Simulation summary

When BiAlO3 (space group R3m) (-0.75% uniaxial strain along [11-20]) is calculated with PET-OMat-S (machine-learned potential), the volume is 12 A^3/atom.
When SrEuAl8 (space group Cmmm) (-4.5% biaxial strain in the (001) plane) is calculated with PET-OMat-S (machine-learned potential), the volume is 21 A^3/atom.
When InGaAl2O6 (space group R3) (+1% uniaxial strain along [0001]) is calculated with RPBE, the volume is 10 A^3/atom.
We ran DFT-PBEsol on CrTiNbN3 (space group P3m1) (-1% biaxial strain in the (0001) plane) and found that its volume is 9 A^3/atom.
When MoTe4Br (space group P-1) is calculated with r2SCAN+rVV10, the volume is 31 A^3/atom.
We ran SevenNet-l3i5+D3(BJ) (machine-learned potential) on phenacite-type Ge3N4 (-1.5% uniaxial strain along [0001]) and found that its volume is 12 A^3/atom.
When MnAuNiIn (space group F-43m) is calculated with DFT-PBEsol, the volume is 15 A^3/atom.
We ran DFT-PBEsol on RuAl3 (space group P4/mmm) and found that its volume is 14 A^3/atom.
We ran DFT-PBEsol on MoAg (space group Cmmm) (-2.4% biaxial strain in the (010) plane) and found that its volume is 15 A^3/atom.
We ran DFT-PBE on marcasite FeS2 (space group Pnnm) and found that its volume is 14 A^3/atom. In experiments on FeS2 (Pnnm), the volume is 13.61 Å³/atom (diffraction).
We ran DFT-r2SCAN on Ag and found that its volume is 17 A^3/atom. Measurements on Ag (Fm-3m) find a volume of 16.87 Å³/atom (diffraction).
We ran DFT (LDA) on MgZn5Sb4 (space group P-42m) and found that its volume is 24 A^3/atom.
We ran MACE-MPA-0 (machine-learned potential) on ErTlTe2 (space group R-3m) and found that its volume is 35 A^3/atom.
We ran PBE+U on GdNiSi (space group P21/c) and found that its volume is 18 A^3/atom.
When rock-salt InAs (space group Fm-3m) is calculated with GFN1-xTB (tight binding), the volume is 19 A^3/atom. In experiments on InAs (F-43m), the volume is 27.79 Å³/atom (diffraction).
We ran PBE+U on CaNi2Nb2O7 (space group I4/mmm) and found that its volume is 13 A^3/atom.